rev-vdW-DF2 predicts that hexagonal Co2Ge (P63/mmc) has a cell volume per atom of 11.5 Å³/atom.
PBEsol predicts that Li4HfCO6 (No. 5) (at 16 GPa) has a cell volume per atom of 8.9 Å³/atom.
rVV10 predicts that a nanosheet of C (-1.5% biaxial strain in its plane) (remark: doubtful) has a vacuum work function of 4.16 eV.
PBE predicts that K6IrCrF12 (No. 166) (at 4 GPa) has a cell volume per atom of 16.5 Å³/atom.
PBE+D3(BJ) gives InGaSSe (No. 187) (-2% biaxial strain in the (0001) plane) an energy relative to the unstrained structure of 6.671 meV atom⁻¹ and a direction-averaged in-plane stress σ_ip (positive for tension) of -2.127 GPa.
PBEsol predicts that PbCd2S3 (No. 44) has a length of lattice vector a of 4.183 Å, a cell parameter along the b axis of 13.13 Å, a unit-cell edge length c of 6.017 Å, a theoretical density of 5.310 g cm⁻³ and an average nearest-neighbor distance of 2.562 Å.
MACE-MPA-0 (machine-learned potential) gives Sr2ZrNbO6 (No. 123) a lowest zone-centre optic mode frequency (negative when imaginary) of -80.50 1/cm.
revPBE predicts that InBi (P63mc) has a cell volume per atom of 41.0 Å³/atom. When InBi (P4/nmm) is measured, the volume is 29.88 Å³/atom (diffraction).